According to AM05, Al4Ni3 (C2/m) (remark: doubtful: it includes the strain energy of another functional's geometry) has an E_form of -0.36 eV per atom.
According to vdW-DF-cx, Si5C2Ge3 (100) (I-4m2) (7.2 Å film) has a vacuum work function of 4.81 eV.
According to r2SCAN, In(Zn) in ZnCdSeTe (R3m) (1 in 7) (remark: doubtful) has a ΔE_sub of 1.13 eV.
At the PBEsol level, GaScMgO4 (R3m) shows an elastic constant C13 of 115.0 GPa, an elastic constant C33 of 237.3 GPa, an elastic constant C44 of 73.23 GPa, a ν_VRH of 0.320, a longitudinal wave velocity of the polycrystalline aggregate of 7.733 km/s and a polycrystalline transverse sound velocity of 3.976 km/s.
According to MEAM (force field), iron palladium (R-3m) has a modulus of rigidity (Hill average) of 47.57 GPa, a modulus of elasticity (Hill average) of 130.5 GPa, an elastic constant C11 of 292.8 GPa, an elastic constant C12 of 161.7 GPa, an elastic constant C13 of 114.6 GPa and an elastic constant C33 of 203.1 GPa.
According to rev-vdW-DF2, an isolated sheet of SnHfS2Se2 (Pm) (2 layers) (remark: doubtful) has a vacuum work function of 5.97 eV.
According to PBE+D3(BJ), silver (100) (C2/m) (10.3 Å film) has a mean density of states in a window of roughly ±0.2 eV centred on EF of 0.275 states/eV per atom.
As measured, MgZnO2 (alloy, P63mc) has a band gap of 4.5 eV (film). According to PBE, MgZnO2 (Pmn21) has a calculated bandgap energy of 1.79 eV.